We ran HSE06 hybrid DFT on Y2SnTe4 (Cm) (at p = 2 GPa) and found that its calculated direct gap E_g,dir is 1.026 eV and its harmonic average of the effective mass of holes over crystal directions is 0.607 m0.
We ran HSE06 hybrid DFT on a sheet of WMoO6 and found that its calculated direct gap E_g,dir is 3.509 eV.
We ran SCAN0 on SiSe2 (silicon diselenide) (Ibam) (-1.5% [100] uniaxial strain) and found that its calculated direct gap E_g,dir is 4.054 eV.
We ran HSE06+D3 on C18H4Br4N4S4 (P-1) (at 2 GPa) and found that its calculated direct gap E_g,dir is 1.993 eV.
When C7H5IO2 (P2_1) (at p = 4.5 GPa) is calculated with HSE06+D3(BJ), the calculated direct gap E_g,dir is 2.534 eV and the harmonic average of the effective mass of holes over crystal directions is 1.087 m0.
We ran optB88-vdW on CdZn4Se5 (I-4m2) and found that its calculated direct gap E_g,dir is 1.089 eV. When Cd0.2Zn0.8Se (alloy, zincblende, F-43m) is measured, the band gap is 2.37 eV (film, 300 K, spectroscopic ellipsometry).
When scheelite-type zirconium silicate ((110) in-plane biaxial strain of -0.75%) is calculated with HSE06 hybrid DFT, the calculated direct gap E_g,dir is 6.147 eV, the harmonic average of the effective mass of holes over crystal directions is 1.507 m0, the strain energy is 1.708 meV atom⁻¹ and the average in-plane normal stress (+ tensile, − compressive) is -3.365 GPa.
When In3PAsSb (Pm) (-3.6% uniaxial strain along [100], other dimensions held) is calculated with HSE06 hybrid DFT, the calculated direct gap E_g,dir is 0.401 eV and the median optical excitation energy is 4.090 eV.
We ran optB88-vdW on BaSrY2O5 (P-1) ((001) biaxial strain, ε_∥ = +1.5%, ε_⊥ = 0) and found that its calculated direct gap E_g,dir is 3.282 eV.
We ran DD-r2SCANH on Na2H4ScO4Cl (P4/nmm) and found that its calculated direct gap E_g,dir is 8.595 eV.
When C23H11F5O2S2 (P-1) (at p = 1.5 GPa) is calculated with HSE06+D3(BJ) (remark: doubtful: the cell isn't fully relaxed), the calculated direct gap E_g,dir is 2.324 eV.
We ran WC on Hg2Zn6SeSTe6 (Cm) and found that its calculated direct gap E_g,dir is 0.329 eV.
We ran TASK on ordered Hf0.75Zr0.25S2 (R-3m) (+3.6% [1-100] uniaxial strain) and found that its calculated direct gap E_g,dir is 1.886 eV.
We ran HSE06 hybrid DFT on MoOCl4 (I4) and found that its calculated direct gap E_g,dir is 2.329 eV.
When Mg2SiO4 (magnesium orthosilicate) (P-3m1) is calculated with AM05, the calculated direct gap E_g,dir is 4.843 eV. In experiments on Mg2SiO4 (forsterite, Pnma), the band gap is 8.8 eV (298 K, approximate value).
When CuInTe2 (I-42d) (+1% biaxial strain in the (001) plane) is calculated with PBEsol+D3(BJ) (remark: doubtful: the gap is so narrow that the bands may be crossed or inverted), the calculated direct gap E_g,dir is 0.090 eV. In experiments on unstrained CuInTe2 (I-42d), the band gap is 0.95 eV.